{"compound": "Au2HgSiS3Se", "space_group": "Cm, monoclinic", "method": "r2SCANh", "computed minimum direct band gap [eV]": 1.268, "median optical excitation energy [eV]": 5.510}
{"compound": "BaVO3 (barium vanadium oxide)", "space_group": "Pm-3m, cubic", "measured": "a = 3.943 Å (295 K, Rietveld analysis of diffraction data)", "method": "PBEsol", "cell length a [angstrom]": 3.898, "ρ [g/cm3]": 6.623, "average nearest-neighbor distance ⟨dNN⟩ [angstrom]": 2.111, "shortest Ba nearest-neighbour distance [angstrom]": 2.756, "distance from Ba to its farthest first-shell neighbor [angstrom]": 2.756}
{"compound": "In5GaP4Sb2", "space_group": "Cm, monoclinic", "system": "(001)-plane biaxial strain: -1.6%", "method": "PET-OMat-S (machine-learned potential)", "ΔE vs. the undeformed cell [meV/atom]": 3.917, "⟨σ∥⟩ (tension positive) [GPa]": -1.425}
{"compound": "SrAl2P2 (strontium aluminum phosphide)", "space_group": "P6_3/mmc, hexagonal", "method": "PET-OMAD-S+D3(BJ) (machine-learned potential)", "lowest Γ-point phonon frequency excluding acoustic modes (imaginary reported as negative) [cm^-1]": 55.37}
{"compound": "Heusler Co2FeIn", "method": "r²SCAN", "Debye temperature derived from elastic moduli [K]": 401.0}
{"compound": "Al", "space_group": "P6/mmm, hexagonal", "measured": "Al (Fm-3m): volume 16.41 Å³/atom (diffraction)", "method": "SOGGA", "V/N [Å³ per atom]": 18.2}
{"compound": "Lu6TeO12", "space_group": "R-3, rhombohedral", "system": "at the lattice parameters of Bi6TeO12", "method": "PBEsol", "me* [m_0]": 0.50}
{"compound": "Ti6Fe5Al", "space_group": "Immm", "system": "at 12 GPa", "method": "r²SCAN", "cell length a [angstrom]": 4.123, "b lattice parameter [angstrom]": 5.868, "c-axis length [angstrom]": 12.37, "ρ [g/cm3]": 6.587, "average nearest-neighbor distance ⟨dNN⟩ [angstrom]": 2.500, "shortest Fe nearest-neighbour distance [angstrom]": 2.490}
{"compound": "ordered LuSc1.5Ga0.5N3", "space_group": "Pm, monoclinic", "method": "WC", "remark": "doubtful: it includes the strain energy of another functional's geometry", "formation energy per atom [eV atom⁻¹]": -1.64}
{"compound": "CaAuF5 (calcium gold fluoride)", "space_group": "P-1, triclinic", "method": "HSE06", "bulk elastic modulus [GPa]": 14}
{"compound": "C28H26N4S4", "space_group": "P-1, triclinic", "system": "pressure: 3 GPa", "method": "rVV10", "remark": "doubtful: the cell isn't fully relaxed", "computed E_gap [eV]": 0.65}
{"compound": "ordered Ga0.375Al0.625P0.875As0.125", "space_group": "R3m, rhombohedral", "method": "TM", "reciprocal of the direction-averaged inverse hole effective mass [m_0]": 0.378}
{"compound": "NaAuC2 (sodium gold carbide)", "space_group": "P4/mmm, tetragonal", "system": "(001)-plane biaxial strain: +2%", "method": "HSE06", "computed minimum direct band gap [eV]": 2.282, "ΔE vs. the undeformed cell [meV/atom]": 2.185, "⟨σ∥⟩ (tension positive) [GPa]": 0.888}
{"compound": "ordered SnS1.5Se0.5", "space_group": "P-1, triclinic", "system": "(001)-plane biaxial strain: -2.4%", "method": "r2SCAN+D3(BJ)", "V/N [Å³ per atom]": 23.3}
{"compound": "GaSe2", "space_group": "P1", "system": "+0.8% uniaxial strain along [100]", "method": "TASK", "computed minimum direct band gap [eV]": 1.528}
{"compound": "intermetallic MoPd", "space_group": "Pmma, orthorhombic", "method": "PET-OMAD-S (machine-learned potential)", "V/N [Å³ per atom]": 14.7}